Relaxed structures from a DFT study of N on O's site in Pb2ZrTiO6 (R3m)

They can include metastable forms and reference structures, such as a clean host or a free molecule. Learned potentials proposed many of the starting structures, and made any amorphous part.

A periodic cell (NO35Pb12Ti6Zr6, charge +3, atomic moments summing to 1.5 μB), relaxed in r2SCAN with forces of up to 0.15 eV/Å left:
60
Lattice="5.7339 -6.621 -4.7477 -2.867 8.2762 -4.7477 5.7339 6.621 4.7477" pbc="T T T"
O 4.276 2.356 -7.602
Ti 2.696 1.626 -6.298
O 1.483 5.874 -5.352
O 4.163 0.836 -5.311
O 2.91 3.307 -5.299
O 7.242 5.794 -5.265
O 5.597 -1.661 -5.153
O 4.439 5.748 -5.224
Pb 5.399 3.476 -4.983
Zr 5.709 0.251 -4.286
Zr 8.513 4.859 -3.863
Zr 2.737 5.011 -3.905
O 3.065 -3.106 -2.899
O 4.339 4.167 -2.877
O 8.61 6.717 -2.86
O 2.914 6.768 -2.859
O 7.28 9.141 -2.88
O 1.561 9.232 -2.851
O 1.701 -0.79 -2.847
O 5.57 1.724 -2.833
O 1.362 4.066 -2.78
Pb -0.362 6.658 -2.799
N 7.112 -0.853 -2.682
O 7.04 4.151 -2.727
O 4.25 9.161 -2.746
Pb 5.525 -3.54 -2.561
Pb 8.875 1.52 -2.552
O 5.871 -0.982 -2.454
Pb 2.75 1.798 -2.482
Pb 5.58 6.432 -2.523
Ti 5.706 3.188 -1.613
Ti 2.734 -1.72 -1.454
Ti -0.022 3.411 -1.46
Ti 2.935 8.263 -1.515
Ti 8.718 -1.739 -1.417
O 3.053 -0.009 -0.576
O 9.97 2.519 -0.581
O 4.192 2.617 -0.568
O 1.465 7.522 -0.563
O 8.672 -0.004 -0.516
O 1.349 2.441 -0.543
O 5.594 4.999 -0.527
O 4.274 7.48 -0.5
O 7.088 7.516 -0.536
O 2.953 9.951 -0.519
O 7.078 2.584 -0.435
O 4.356 12.486 -0.389
Pb 8.486 4.709 -0.311
Pb 3.126 4.886 -0.179
Pb 11.378 0.005 -0.09
Pb 5.605 9.786 -0.074
Pb 5.564 0.007 -0.02
Zr 8.524 1.628 0.817
Zr 2.8 1.679 0.837
Zr 5.815 6.542 0.892
O 2.933 3.443 1.913
O 4.144 5.853 1.904
O 5.606 8.364 1.87
O 4.378 10.802 1.955
Pb 5.611 3.051 2.176
